| Crystal | Space group | Case | experiment | Theory | Remark | Result |
|---|---|---|---|---|---|---|
| ordered GaSb0.4As0.6 | Cm | - | GaSb0.4As0.6 (alloy, F-43m): band gap 0.95 eV (298 K, E0 transition; flash-evaporated films and bulk samples, optical measurement) | DFT-PBEsol | - | calculated band gap Eg 0.00 eV |
| Fr2Ga2As2O | C2/m | - | - | BEEF-vdW | - | minimum optical phonon frequency ω_min at the Γ point (imaginary modes negative) 34.21 1/cm |
| Tl3GaO4Cl4 | Fmm2 | - | - | HSE06+D3(BJ) | - | me* 0.28 mₑ |
| Ge4Sn2S4TeSe | Cm | -1.5% biaxial strain in the (001) plane, other dimensions held | - | DFT-PBEsol | - | strain energy Es 4.240 meV per atom; average in-plane stress (σxx + σyy)/2 (tensile > 0) -2.129 GPa |
| VNb2W3 | P4/mmm | - | - | PET-MAD-S 1.6 (machine-learned potential) | - | C44 62.95 GPa; polycrystalline Poisson's ratio ν (Hill average) 0.341; longitudinal acoustic velocity (polycrystalline average) 4.482 km s⁻¹; transverse sound velocity vt of the polycrystalline aggregate 2.203 km s⁻¹; ΘD (elastic) 291.1 K |
| NaAuSrSe2 | P2/c | - | - | DFT-PBEsol | - | formation energy per atom -1.15 eV atom⁻¹ |
| CdHg4S2Se3 | Imm2 | - | - | DFT-r2SCAN | - | V/N 28.0 Å^3/atom |
| AlSiTe3 | C2/m | - | - | DFT (LDA) | without LO-TO splitting | highest optical phonon frequency at Γ 501 1/cm |
| LiTaO2 | P63/mmc | - | - | PET-OMat-S+D3(BJ) (machine-learned potential) | - | V/N 9.3 Å^3/atom |
| InGaPSb | Pmm2 | - | - | DFT-r2SCAN | - | minimum optical phonon frequency ω_min at the Γ point (imaginary modes negative) 33.40 1/cm |
| ordered In0.875Al0.125As | F-43m | - | - | DFT-PBEsol | - | V/N 27.5 Å^3/atom |
| V2RhC | P63/mmc | - | - | MACE-MPA-0 (machine-learned potential) | - | V/N 11.9 Å^3/atom |
| ordered ZnSe0.25Te0.75 | R-3m | constrained to the Sn4SeTe3 lattice | - | DFT-PBEsol | without LO-TO splitting | highest optical phonon frequency at Γ 101 1/cm |
| zinc-blende mercury telluride | - | ε_[111] = +2%, uniaxial | unstrained HgTe (F-43m): band gap 0.0 eV (300 K) | HSEsol | - | calculated band gap Eg 0.00 eV |
| Ta3S2 | I4/mmm | constrained to the V3S2 lattice | - | optB86b-vdW | - | DOS within ~0.2 eV of EF 0.500 states/eV per atom |
| Ba3In2As3P | C2 | at 2 GPa | - | HISS | - | calculated band gap Eg 1.80 eV |
| Ta6AlGe | Pm-3 | - | - | MACE-MPA-0 (machine-learned potential) | - | V/N 17.0 Å^3/atom |
| CsKOsO4 | I-4 | - | - | HISS+SOC | - | calculated Eg (direct) 3.381 eV; G_Hill 4.19 GPa; VRH Young's modulus 11.55 GPa; C11 29.47 GPa; C12 11.18 GPa; C13 11.04 GPa |
| SnZrGe2O7 | C2 | - | - | DFT-r2SCAN | without LO-TO splitting | highest optical phonon frequency at Γ 889 1/cm |
| LaHfP2 | R-3m | constrained to the SrHfP2 lattice | - | mBEEF | - | DOS within ~0.2 eV of EF 0.382 states/eV per atom; mean magnitude of the group velocity on the Fermi surface 6.314 10⁵ m/s |
| Ni4Mg2In5Sn | P-42m | - | - | HISS | - | V/N 19.1 Å^3/atom |
| Ti2CN4 | P-3m1 | - | - | DFT-PBEsol | - | minimum optical phonon frequency ω_min at the Γ point (imaginary modes negative) 164.4 1/cm; direction-averaged optical dielectric constant 10.42; linear CTE α_avg (300 K) 7.550 ppm/K; linear thermal expansion coefficient perpendicular to the c axis at 300 K 8.893 ppm/K; linear thermal expansivity along c at 300 K 4.864 ppm/K; mode-averaged Grüneisen parameter at T = 300 K 1.541 |
| CuCoS2 | P21/m | - | - | r2SCAN+rVV10 | - | directionally averaged hole effective mass (harmonic mean) 1.038 mₑ |
| Rb2Cd2F4BrCl | I4mm | external pressure of 0.5 GPa | - | TASK | - | calculated band gap Eg 5.43 eV |
| KTlI2 | R3m | ε_[11-20] = +1.5%, uniaxial | - | PET-OMat-S (machine-learned potential) | - | strain energy Es 0.347 meV per atom; σ_uniaxial (tensile > 0) 0.158 GPa |
| MgBeSn2P2As2 | P1 | under biaxial strain of +2% in the (001) plane | - | PET-OMat-S (machine-learned potential) | without LO-TO splitting | highest optical phonon frequency at Γ 499 1/cm |
| CaSc2HfO6 | R-3 | - | - | TM | - | me* 1.58 mₑ |
| Ni5AuSn6 | R-3 | - | - | DFT-PBEsol | - | formation energy per atom -0.29 eV atom⁻¹ |
| Ag3Sb | Pmmn | - | formation enthalpy -0.5199 kJ/mol (powder) | optB88-vdW | doubtful: it includes the strain energy of another functional's geometry | formation energy per atom 0.09 eV atom⁻¹ |
| Sr3Ti2ZrO9 | P-3m1 | +2.4% biaxial strain in the (0001) plane | - | DFT-r2SCAN | - | unit cell dimension a 5.766 Å; cell length c 6.806 Å; theoretical density 5.032 g/cc; mean nearest-neighbor separation 2.143 Å; shortest Ti nearest-neighbour distance 1.962 Å; longest Ti–X distance (X = first-shell neighbor) 1.996 Å |
| Ru2Co2Ni | P2/m | under biaxial strain of -1% in the (001) plane | - | DFT-PBEsol | - | minimum optical phonon frequency ω_min at the Γ point (imaginary modes negative) 92.25 1/cm |
| ordered Nb0.4Ta0.6 | C2/m | constrained to the Nb2Mo3 lattice | - | DFT-HSE06 | without LO-TO splitting | highest optical phonon frequency at Γ 213 1/cm |